Task: estimate the r²SCAN result for PtRe$_{2}$ (space group Pnma, no. 62).
Answer: V/N 14.7 Å³/atom

Task: estimate the r2SCAN+rVV10 result for BiLa$_{3}$Se$_{3}$ (space group R3c, no. 161).
Answer: V/N 28.4 Å³/atom

Task: estimate the r2SCAN+rVV10 result for Cs$_{2}$NaRb$_{3}$Se$_{3}$ (space group Amm2, no. 38).
Answer: V/N 36.8 Å³/atom

Task: estimate the GGA-PBE result for HfO$_{3}$Pb (space group Pnma, no. 62).
Answer: V/N 14.2 Å³/atom
Experiment gives HfO3Pb (Pbam) a volume of 14.12 Å³/atom (diffraction).

Q: What does GGA-PBE give for Se (space group R$\bar{3}$m, no. 166)?
A: The V/N is 27.0 Å³/atom.
When Se (P21/c) is measured, the volume is 30.13 Å³/atom (diffraction).

Task: estimate the GGA-PBE result for ScTe$_{2}$Tl (space group R$\bar{3}$m, no. 166).
Answer: V/N 32.1 Å³/atom

Q: What does r2SCANh give for Ca$_{2}$O$_{4}$Ti (space group Fd$\bar{3}$m, no. 227)?
A: The V/N is 13.3 Å³/atom.

Q: What does r²SCAN give for NaScTe$_{2}$ (space group Pnma, no. 62)?
A: The V/N is 28.5 Å³/atom.

Q: What does GGA-PBE give for CuF$_{5}$Fe (space group P2/m, no. 10)?
A: The V/N is 15.3 Å³/atom.

Task: estimate the r²SCAN result for Cd$_{3}$CsTe$_{5}$Y (space group R3m, no. 160).
Answer: V/N 37.3 Å³/atom

Q: What does r²SCAN give for HgMn$_{2}$O$_{4}$ (space group I4$_{1}$/amd, no. 141)?
A: The V/N is 12.2 Å³/atom.

Q: What does r²SCAN give for AgTe$_{2}$Y (space group P3m1, no. 156)?
A: The V/N is 31.9 Å³/atom.

Task: estimate the GGA-PBE result for B$_{3}$Pt$_{4}$ (space group Cm, no. 8).
Answer: V/N 13.9 Å³/atom

Q: What does r²SCAN give for InGa3Te6 (space group Cm)?
A: The V/N is 38.3 Å³/atom.

Task: estimate the r²SCAN result for IrMgRuSi (space group F$\bar{4}$3m, no. 216).
Answer: V/N 13.2 Å³/atom

Task: estimate the GGA-PBE result for MnRu$_{2}$Te (space group Fm$\bar{3}$m, no. 225).
Answer: V/N 15.5 Å³/atom

Task: estimate the HSE result for LiS$_{2}$Sc (space group R$\bar{3}$m, no. 166).
Answer: V/N 17.8 Å³/atom

Q: What does r2SCAN+U give for Cl$_{2}$Fe$_{2}$O (space group I4/mmm, no. 139)?
A: The V/N is 18.7 Å³/atom.

Q: What does r²SCAN give for MgRhGe (space group P4/nmm)?
A: The V/N is 16.9 Å³/atom.

Task: estimate the r²SCAN result for Bi$_{3}$F$_{2}$HO$_{4}$ (space group P1, no. 1) (spin polarisation off).
Answer: V/N 14.5 Å³/atom

Task: estimate the r²SCAN result for AlGe$_{2}$LiSr$_{2}$ (space group Pmmn, no. 59).
Answer: V/N 25.3 Å³/atom

Q: What does r²SCAN give for NaSiBO4 (space group I-4) (no spin)?
A: The V/N is 10.7 Å³/atom.
When NaSiBO4 (P63) is measured, the volume is 10.25 Å³/atom (diffraction).

Task: estimate the r2SCAN+rVV10 result for I$_{5}$La$_{3}$ (space group C2/m, no. 12).
Answer: V/N 37.6 Å³/atom

Q: What does r2SCAN+rVV10 give for F$_{6}$FeOV (space group Cmc2$_{1}$, no. 36)?
A: The V/N is 13.6 Å³/atom.

Task: estimate the GGA-PBE result for O$_{8}$SrTc$_{2}$ (space group I$\bar{4}$, no. 82).
Answer: V/N 17.3 Å³/atom

Q: What does HSEsol give for AlCsSn$_{2}$Te$_{6}$ (space group P1, no. 1)?
A: The V/N is 37.7 Å³/atom.

Task: estimate the r²SCAN result for CdF$_{8}$HfNa$_{2}$ (space group I$\bar{4}$, no. 82).
Answer: V/N 12.8 Å³/atom

Q: What does r²SCAN give for YGeNbO6 (space group P312)?
A: The V/N is 12.2 Å³/atom.

Task: estimate the r²SCAN result for NaSn3 (space group I4132).
Answer: V/N 27.2 Å³/atom

Task: estimate the r2SCAN+rVV10 result for F$_{3}$OOs (space group P4$_{2}$/mnm, no. 136).
Answer: V/N 12.5 Å³/atom

Q: What does r²SCAN give for La2IrSi3 (space group P6/mmm)?
A: The V/N is 21.7 Å³/atom.

Q: What does r2SCAN+rVV10 give for Cl$_{6}$Cs$_{2}$Se (space group Fm$\bar{3}$m, no. 225)?
A: The V/N is 29.6 Å³/atom.
Measurements on Cl6Cs2Se (Fm-3m) find a volume of 30.00 Å³/atom (diffraction).